rock-salt AgCl in Fm-3m; DFT-LDA; mean electronic dielectric constant ε∞: 5.772; long-wavelength refractive index n∞ averaged over polarisation directions: 2.402; ne − no: 0.000; vs experimental value: electronic permittivity 4 (NaCl type, infrared reflectivity oscillator fit), refractive index 2.07 (chlorargyrite, at 589 nm, cubic)
NbTi3O8 in P2/m, +1.5% shear strain between [010] and [001]; DFT (PBE) (remark: doubtful); density of states N(E) averaged over approximately EF ± 0.4 eV: 0.343 states/eV per atom
Ge1 Si7 in Pm, +2.4% [001] uniaxial strain, lateral dimensions fixed; PET-MAD-S 1.6 (machine-learned potential); lowest optical-branch frequency at the BZ center (negative for an imaginary mode): 98.66 cm^-1
CuZnO2 in P-4m2, +3% biaxial strain in the (001) plane; DFT-LDA; density of states N(E) averaged over approximately EF ± 0.2 eV: 0.599 states/eV per atom; strain energy Es: 4.051 meV atom⁻¹; ⟨σ∥⟩ (tension positive): 2.026 GPa
HgMn3Te4 in P-3m1; DFT (PBEsol); density of states N(E) averaged over approximately EF ± 0.2 eV: 0.632 states/eV per atom; degree of spin polarisation around EF: -10.76 %; largest on-site spin moment: 3.445 μB
Mg2 O4 Zr1 in Imma, +3% [010] uniaxial strain, lateral dimensions fixed; DFT (PBEsol); calculated smallest valence-to-conduction band gap at the same k-point: 3.956 eV
39R-SiC, ε_biax = +1.5% in the (11-20) plane; EDIP (force field); V/N: 11 Å³/atom; vs experimental value: unstrained SiC (P3m1): volume 10.35 Å³/atom (diffraction)
WReS4 in P-6m2, on the lattice of WReSe4; rev-vdW-DF2; density of states N(E) averaged over approximately EF ± 0.2 eV: 0.445 states/eV per atom